Simulation summary

[r²SCAN+rVV10] BiPb2TlTe4 [C2/m]: cell volume per atom = 34.7 Å3/atom
[HSE06] BaRb3SbTe [P-6m2]: calculated VBM–CBM gap = 1.52 eV
[r²SCAN+D4] Bi2O5Te [Aem2]: volumetric mass density = 7.90 g/cc, signed distance to the hull of all other phases (positive above) = -18 meV/atom; vs measured: density = 7.78 g/cm³ (smirnite, specific gravity)
[PBEsol] Heusler InNi2Sc: electron-phonon-coupling-weighted log-average phonon energy = 13.4 meV, electron–phonon coupling constant times mean square phonon energy = 81 meV²
[phonons alone in r²SCAN, at 300 K] Tc2MoTi [Fm-3m]: electron MFP at 300 K from r²SCAN = 22.7 nm
[G₀W₀@r²SCAN (with r²SCAN's spin-orbit coupling added)] ZnCaAsH [P4/nmm]: calculated direct bandgap Eg,dir (G0W0 with SOC) = 1.95 eV, calculated minimum direct gap minus fundamental gap from G0W0 with spin-orbit coupling = 0.05 eV
[LDA] Zr3Cu2 [I4/mmm]: enthalpy of formation = -0.11 eV atom⁻¹
[r²SCAN+rVV10] AlNaSiO4 [P21]: volumetric mass density = 2.47 g/cc, atomization energy per atom = 5.98 eV atom⁻¹; vs measured: AlNaSiO4 (nepheline, P63): density = 2.62 g/cm³
[r2SCAN] Re2Ga3Ge3 [Cmmm]: enthalpy of formation = 0.00 eV atom⁻¹
[r2SCAN] ZnGa2O4 (zinc gallate) [Pbam]: net magnetic moment μ = 0.00 μB/atom
[r²SCAN+U, at 300 K with vibrations] rutile-type nickel(II) fluoride: atomic volume at 300 K with phonon contributions (r2SCAN+U) = 11.29 Å3/atom; vs measured: volume = 11.11 Å³/atom (diffraction)
[PBE] α-manganese arsenide: net magnetic moment μ = 1.43 μB/atom; vs measured: saturation moment per atom = 1.7 μB (NiAs type)